According to OFR2, monoclinic Ca<sub>3</sub>Mg<sub>2</sub>NbO<sub>6</sub> in C2, #5 has a near-Fermi-level density of states (DOS, window half-width ≈ 0.4 eV) of 0.428 states/eV per atom. At the r2SCAN+D3(BJ) level, a neutral Si-on-Sn antisite (site 4 of 4) in Sn4Si3Ge5 in P3m1 (36-atom cell) shows a calculated energy separation between the highest filled and lowest empty states of 0.000 eV. At the SCAN+rVV10 level, vanadium on the Ti site in epsilon-Ti<sub>2</sub>N (12.5% V) shows a near-Fermi-level density of states (DOS, window half-width ≈ 0.4 eV) of 0.489 states/eV per atom. According to DD-r2SCANH, a neutral missing Sr atom in tetragonal Cs<sub>2</sub>SrMgBi<sub>2</sub> in P-4m2, #115 (24-atom cell) has a calculated energy separation between the highest filled and lowest empty states of 0.000 eV, a M<sub>tot</sub> per cell of 2 μB and a maximum spin magnetic moment on a single atom of 0.275 μB. At the PBEsol level, the (001) surface plane of cubic NaCrF<sub>6</sub> in Fm-3m, #225 (12.2 Å film) shows a vacuum work function of 7.33 eV. At the rVV10 level, HfTaSe2Te2 in P-1 (remark: doubtful: it relaxed to a cell whose proportions differ from the given one's by over 8%) shows a near-Fermi-level density of states (DOS, window half-width ≈ 0.4 eV) of 0.500 states/eV per atom. At the HSE06 level, the (0001) surface plane of rhombohedral In<sub>2</sub>Te<sub>3</sub> in R-3c, #167 (6.7 Å film) shows a conduction band minimum below the vacuum level of 4.81 eV. At the MS-B86bl level, hexagonal Hf<sub>6</sub>PtP<sub>2</sub> in P-62m, #189 shows a near-Fermi-level density of states (DOS, window half-width ≈ 0.2 eV) of 0.617 states/eV per atom. According to LDA, the (110) surface of Heusler YAu2In in Fm-3m (9.7 Å film) (remark: doubtful: it includes the strain energy of another functional's geometry) has a specific surface energy of 1.23 J m⁻². In experiments on Cs2CeCl6 (P-3m1), the volume is 32.48 Å³/atom (diffraction). At the PBEsol level, Cs2CeCl6 in P-3m1 shows a volume of 31.9 Å3/atom. In the lab, Si0.5Ge0.5 (alloy, amorphous) shows an optical gap of 1.45 eV (film, hydrogenated a-Si,Ge:H, about 50 at.% Ge, glow discharge, Tauc plot). At the LDA level, tetragonal SiGe in P-4m2, #115 shows a calculated maximum gap around the Fermi energy of 0.308 eV and a calculated energy separation between the highest filled and lowest empty states of 0.308 eV. According to r2SCAN, Au on the Co site in tetragonal HfCo<sub>2</sub>Ga in P4/mmm, #123 (1 in 16) (remark: doubtful: the average over energy may be far from the value at the Fermi level itself, and can even change the other way) has a near-Fermi-level density of states (DOS, window half-width ≈ 0.4 eV) of 0.667 states/eV per atom. According to HISS, a neutral interstitial He atom in hexagonal SrAs in P-6m2, #187 (32-atom cell) has a calculated maximum gap around the Fermi energy of 0.891 eV and a calculated energy separation between the highest filled and lowest empty states of 0.891 eV. At the HSE06 level, rhombohedral KNa<sub>2</sub>YCl<sub>6</sub> in R3, #146 shows a formation enthalpy of -2.20 eV per atom. At the PBEsol level, Ni on the Fe site in tetragonal Fe<sub>2</sub>B in I4/mcm, #140 (1 in 16) shows a substitution energy of 0.22 eV. At the r2SCAN level, P on the S site (site 2 of 2) in rhombohedral CsScS<sub>2</sub> in R3m, #160 (1 in 14) shows a M<sub>tot</sub> per cell of 1 μB and a maximum spin magnetic moment on a single atom of 0.493 μB.